Computed values

According to HSE06, zinc-blende cadmium(II) selenide [F-43m] has a calculated bandgap of 1.5 eV. As measured, it has a band gap of 1.7 eV (zincblende, 300 K).

According to HSE06, Pr<sub>2</sub>Ti<sub>3</sub>O<sub>8</sub>I<sub>2</sub> [Pbcn] (remark: 4f levels left out) has a calculated bandgap of 3.1 eV.

At the r2SCAN level, Ag<sub>6</sub>ZnIn<sub>3</sub> [P2<sub>1</sub>/m] shows a calculated bandgap of 0.0 eV.

According to r2SCAN, CoIn<sub>8</sub>V<sub>7</sub>O<sub>32</sub> [Fmm2] has a calculated bandgap of 0.7 eV.

At the r2SCAN level, RbAg3S2 [C2/m] shows a calculated bandgap of 0.6 eV.

According to HSE06, MgCdSeS [Pca21] has a calculated bandgap of 2.8 eV.

According to HSE06, CsVOF3 [Pbam] has a calculated bandgap of 4.3 eV.

According to HSE06+D3, PbSnTeSe [R3m] has a calculated bandgap of 0.3 eV.

At the r2SCAN level, Mn<sub>3</sub>Fe<sub>4</sub> [I4/mmm] shows a calculated bandgap of 0.0 eV.

At the HSEsol level, BeZnGe<sub>2</sub>Sb<sub>4</sub> [I-42m] shows a calculated bandgap of 0.0 eV.

According to r²SCAN+rVV10, SbTe<sub>3</sub> [P4/mmm] has a calculated bandgap of 0.0 eV.

At the an optimally tuned hybrid with spin-orbit coupling level, chalcopyrite silver aluminum ditelluride shows a calculated bandgap of 2.3 eV. In experiments on it, the band gap is 2.3 eV.

At the HSE06 level, La7YNb24O72 [Cm] shows a calculated bandgap of 3.3 eV.

According to HSE06, potassium aluminium tetrafluoride [P2<sub>1</sub>/m] has a calculated bandgap of 9.5 eV.

According to r2SCAN, CeNi2As2 [P4/nmm] has a calculated bandgap of 0.0 eV.

At the GW (G0W0@r²SCAN) level, ordered GaSb<sub>0.25</sub>As<sub>0.75</sub> [P-43m] (start: r²SCAN) shows a calculated bandgap of 0.9 eV. Experimentally, GaSb0.25As0.75 (alloy, F-43m) has a band gap of 1.08 eV (film, 300 K, photoemission).

According to DD-r²SCANH with spin-orbit coupling, zinc silicon nitride [Pmc2<sub>1</sub>] has a calculated bandgap of 4.9 eV.

At the HSE06 level, ZrAuIn [F-43m] shows a calculated bandgap of 0.7 eV.

At the HSEsol level, Rb<sub>8</sub>Li<sub>8</sub>Mg<sub>7</sub>RuO<sub>16</sub> [Cm] shows a calculated bandgap of 2.7 eV.

At the an optimally tuned hybrid with spin-orbit coupling level, zinc aluminate spinel [Fd-3m] shows a calculated bandgap of 7.5 eV.

At the HSE06 level, Li24Nb7TcO32 [Cm] shows a calculated bandgap of 2.0 eV.

At the HSE06 level, CdIn<sub>4</sub>Sb<sub>4</sub>S [R3m] (remark: without spin-orbit coupling) shows a calculated bandgap of 0.3 eV.

At the HSE06 level, Cu<sub>2</sub>CdSiSe<sub>3</sub>S [Cm] shows a calculated bandgap of 1.7 eV.

At the revTPSS level, Sc<sub>4</sub>SiS<sub>3</sub> [I4/mmm] shows a calculated bandgap of 0.0 eV.

According to DD-RSH-CAM with spin-orbit coupling, kyawthuite (bismuth antimonate) [C2/c] has a calculated bandgap of 4.9 eV.

According to HSE06 with spin-orbit coupling, ordered InAs<sub>0.25</sub>P<sub>0.75</sub> [Amm2] has a calculated bandgap of 1.1 eV.

At the HSE06 level, Ba<sub>3</sub>SbI<sub>3</sub> [I4<sub>1</sub>32] shows a calculated bandgap of 1.9 eV.

According to DD-r²SCANH with spin-orbit coupling, HfZr<sub>2</sub>Se<sub>6</sub> [P-3m1] has a calculated bandgap of 1.1 eV.

According to r²SCANh, orthorhombic calcium zirconium trioxide has a calculated bandgap of 5.5 eV.

At the G0W0 with spin-orbit coupling level, zirconium triselenide [P2<sub>1</sub>/m] shows a calculated bandgap of 1.2 eV. Experiment gives it an optical gap of 1.2 eV (ZrSe3 type, optical absorption).

At the r2SCAN level, ScCoAsO [P4/nmm] shows a calculated bandgap of 0.0 eV.

At the HSE06 level, Li<sub>2</sub>ZnGeTeS<sub>3</sub> [P1] shows a calculated bandgap of 3.0 eV.